Simulation summary

With GGA-PBE, we obtain for alpha-Sn (space group Fd3̄m, cubic) a mean atomic volume of 36.8 A^3/atom. In the lab, it shows a volume of 34.19 Å³/atom (diffraction). Calculations on Co2GeSi (space group P21) with PET-OMat-S (machine-learned potential) yield a mean atomic volume of 11.7 A^3/atom. With PET-OMAD-S (machine-learned potential), we obtain for Hg4ZnSe5 (space group R3m) a mean atomic volume of 27.5 A^3/atom. With GGA-PBE, we obtain for Sb₄Se₃Te₃ (space group C2/m, monoclinic) a mean atomic volume of 31.9 A^3/atom. With DFT-LDA, we obtain for VLi₆Cl₈ (space group Fm3̄m, cubic) a mean atomic volume of 16.3 A^3/atom. Measurements on it find a volume of 18.18 Å³/atom (diffraction). With DFT-LDA, we obtain for WTa₂CN₂ (space group Amm2, orthorhombic) a mean atomic volume of 11.0 A^3/atom. Calculations on GaCuSSe (space group Cc, monoclinic) with GGA-PBEsol yield a mean atomic volume of 19.8 A^3/atom. With MACE-MPA-0 (machine-learned potential), we obtain for Ni₂YSi₂ (space group I4/mmm, tetragonal) a mean atomic volume of 15.2 A^3/atom. In the lab, Ni2YSi2 (I4/mmm) shows a volume of 14.97 Å³/atom (diffraction). With SevenNet-0 (machine-learned potential), we obtain for M'-YTaO4 (space group P2/c) a mean atomic volume of 12.7 A^3/atom. As measured, YTaO4 (P2/c) has a volume of 12.21 Å³/atom (diffraction). With GGA-PBEsol, we obtain for WNbC₂ (space group P4/mmm, tetragonal) a mean atomic volume of 10.6 A^3/atom. Calculations on SiGe (space group C2/c) with GGA-PBEsol yield a mean atomic volume of 21.4 A^3/atom. Calculations on sulvanite-type Cu3TaSe4 (space group P-43m) with GGA-PBEsol yield a mean atomic volume of 21.9 A^3/atom.